HgCd7Se7Te (#156) was studied in Stillinger-Weber (force field) (remark: without LO-TO splitting), where its highest Γ-point phonon frequency equals 255 cm^-1.
WLuF6 (#225) was studied in SCAN, where its computed bandgap equals 0.00 eV.
Within DFT (r2SCAN), RuTi4 (#87) is found to have a volume per atom of 16.1 Å3/atom.
Within PBEsol+D3, As2S2Se (R3m) (-1% biaxial strain in the (0001) plane) is found to have a computed smallest direct gap of 0.828 eV.
Sn2Pt4MgSr (#166) was studied in OFR2 (remark: doubtful: it includes the strain energy of another functional's geometry), where its enthalpy of formation equals -0.69 eV/atom.
CoRh4Si2 (#166) (collinear up-up-down state) was studied in HLE17, where its maximum local spin moment equals 1.937 μB.
AlGa5N4P2 (#146) was studied in r2SCANh, where its volume per atom equals 13.8 Å3/atom.
SiSn (#91) was studied in B1WC, where its computed smallest direct gap equals 0.650 eV.
Within DFT (PBEsol), Ni3Co4Ag (#156) (-1.5% isotropic strain within the (0001) plane) is found to have an a-axis lattice constant of 2.483 Å, a c lattice constant of 16.51 Å, a mass per unit volume of 9.792 g/cc, an avg. NN distance rNN of 2.441 Å, a d_min(Ag–first shell) of 2.483 Å and a maximum distance from Ag to its first-shell neighbors of 2.736 Å.
Cu4ScGd (#51) was studied in hybrid DFT (HSE06), where its computed bandgap equals 0.00 eV.
Experimentally, unstrained PdCu3 (Pm-3m) has a volume of 12.56 Å³/atom (diffraction). L12 PdCu3 (Pm-3m) (+2% uniaxial strain along [001]) was studied in EAM (force field), where its volume per atom equals 12.7 Å3/atom.
Within DFT (r2SCAN), Sn3GeTe4 (#47) is found to have a volume per atom of 30.9 Å3/atom.
Within PET-OMAD-S (machine-learned potential), Zr3TiC2Sn2 (P3m1) is found to have a Voigt–Reuss–Hill shear modulus of 78.05 GPa, an isotropic Young's modulus in the Voigt–Reuss–Hill (VRH) scheme of 193.7 GPa, a C11 of 222.6 GPa, a C12 of 75.06 GPa, a C13 of 73.79 GPa and a C33 of 231.3 GPa.
Cu2MgSiSSe3 (#8) (+0.8% isotropic strain within the (001) plane) was studied in SCAN+rVV10, where its harmonic mean of the directional hole effective masses equals 0.516 m_e.
Within DFT (r2SCAN), XA-type CoFe2Si (+2% isotropic strain within the (001) plane) is found to have a D(E) averaged from about 0.2 eV below to about 0.2 eV above EF of 0.533 states/eV per atom, an avg. Fermi velocity vF of 4.018 10⁵ m/s, a spin polarization near EF of -14.80 %, a maximum local spin moment of 2.837 μB, an orbital magnetic moment of the most magnetic element of 0.028 μB and a total energy per atom referenced to zero strain of 6.820 meV atom⁻¹.
cadmium aluminate (#74) (+3% isotropic strain within the (001) plane) was studied in DSH, where its computed smallest direct gap equals 5.018 eV.